DFT results

| Compound | Symmetry | Case | Theory | Remark | Cell volume per atom [Å³ per atom] | experiment |
|---|---|---|---|---|---|---|
| orthorhombic ZrTi2TaVN5 | Imm2 | -4.5% uniaxial strain along [001] | DFT (PBE) | - | 10 | - |
| Ru2Rh | C2/c | -1.2% uniaxial strain along [001] | PET-OMat-S (machine-learned potential) | - | 14 | - |
| sulvanite Cu3NbS4 | P-43m | - | MACE-MPA-0 (machine-learned potential) | - | 21 | volume 20.80 Å³/atom (294 K, diffraction) |
| hexagonal TiNbAlC | P-6m2 | +0.8% biaxial strain in the (0001) plane | rev-vdW-DF2 | - | 14 | - |
| trigonal Sn5Si7 | P3m1 | - | DFT (PBE) | - | 27 | - |
| cubic Y4Co7Ge6 | Im-3m | - | DFT (PBE) | - | 16 | - |
| monoclinic HfSeTe | Cm | Cm order with 54% unlike pairs | PBE+D3(BJ) | - | 27 | - |
| rhombohedral In3AlO6 | R-3 | R3 order with 12% unlike pairs | MACE-MPA-0 (machine-learned potential) | - | 12 | - |
| zinc-blende gallium bismuthide | F-43m | - | PBEsol+D3(BJ) | - | 30 | - |
| rhombohedral Sr2OS | R-3m | - | DFT (PBEsol) | - | 21 | - |
| tetragonal Ag3Cl2Br | I4/mmm | - | DFT (PBEsol) | - | 21 | - |
| β-Ti3Au | - | - | vdW-DF-C09 | - | 16 | volume 16.54 Å³/atom (diffraction) |
| hexagonal Cd3SeTe2 | P-6m2 | - | DFT (r2SCAN) | - | 27 | - |
| ZrP | Fm-3m | - | optB88-vdW | - | 19 | volume 18.30 Å³/atom (diffraction) |
| ErZnPb | F-43m | +1.5% biaxial strain in the (001) plane | DFT (PBEsol) | not the ground state | 25 | - |
| tetragonal Mg2Cu5 | I4/mmm | -1.5% biaxial strain in the (001) plane | DFT (PBE) | - | 14 | - |
| tetragonal In3PAs2 | I-4m2 | - | DFT (LDA) | - | 27 | - |
| trigonal La2Y2Lu2O9 | P3m1 | - | DFT (r2SCAN) | - | 14 | - |
| cubic LuIn3 | Pm-3m | - | rSCAN | - | 24 | volume 23.59 Å³/atom (diffraction) |
| L12 NbCo3 | Pm-3m | -1% biaxial strain in the (001) plane | DFT (PBE) | - | 12 | - |
| BiSbSe3 | R3m | at 8 GPa | MACE-MPA-0 (machine-learned potential) | - | 24 | - |
| tetragonal Co2Ru3Si10 | I4/mmm | - | r²SCAN+rVV10 | - | 14 | - |
| trigonal PtWSe4 | P3m1 | - | rev-vdW-DF2 | - | 22 | - |
| trigonal ZrWAg2S4 | P3m1 | at 1 GPa | PET-OMat-S+D3(BJ) (machine-learned potential) | - | 18 | - |
| cubic silver selenide | Fm-3m | +2.4% biaxial strain in the (001) plane | DFT (PBE) | - | 22 | unstrained Ag2Se (P212121): volume 19.86 Å³/atom (290 K, diffraction) |
| trigonal Sn3C3Si2 | P3m1 | - | r²SCAN+rVV10+SOC | - | 17 | - |
| D022 VNi3 | - | -0.5% uniaxial strain along [001] | MEAM (force field) | - | 12 | unstrained VNi3 (I4/mmm): volume 11.14 Å³/atom (diffraction) |
| Pb3ZrTi2O9 | Cmmm | - | SevenNet-0 (machine-learned potential) | - | 13 | - |
| cubic LiPbTiH6 | F-43m | +1% biaxial strain in the (001) plane | PET-OMat-S (machine-learned potential) | - | 12 | - |
| orthorhombic Sn3SiO8 | Cmmm | +3% biaxial strain in the (100) plane | rigid-ion Morse (force field) | - | 11 | - |
| orthorhombic CoFe4 | Fmmm | - | DFT (PBEsol) | - | 11 | - |
| rhombohedral AsSb3Se2Te4 | R3m | - | MACE-MPA-0+D3(BJ) (machine-learned potential) | - | 28 | - |